First-principles data

Pt3NiAl4 (R3), -1.2% biaxial strain in the (0001) plane by PBEsol → volume per atom 13.7 A^3/atom
ScAlO3 (R32) by r2SCAN → volume per atom 10.1 A^3/atom; vs experiment: ScAlO3 (Pnma): volume 9.30 Å³/atom (diffraction)
2H-tungsten diselenide, -1.2% (0001) biaxial strain by GFN1-xTB (tight binding) → volume per atom 18.5 A^3/atom; vs experiment: unstrained WSe2 (P63/mmc): volume 20.26 Å³/atom (diffraction)
aluminum gallium oxide Al3GaO6 (R-3) by MACE-MPA-0 (machine-learned potential) → volume per atom 9.0 A^3/atom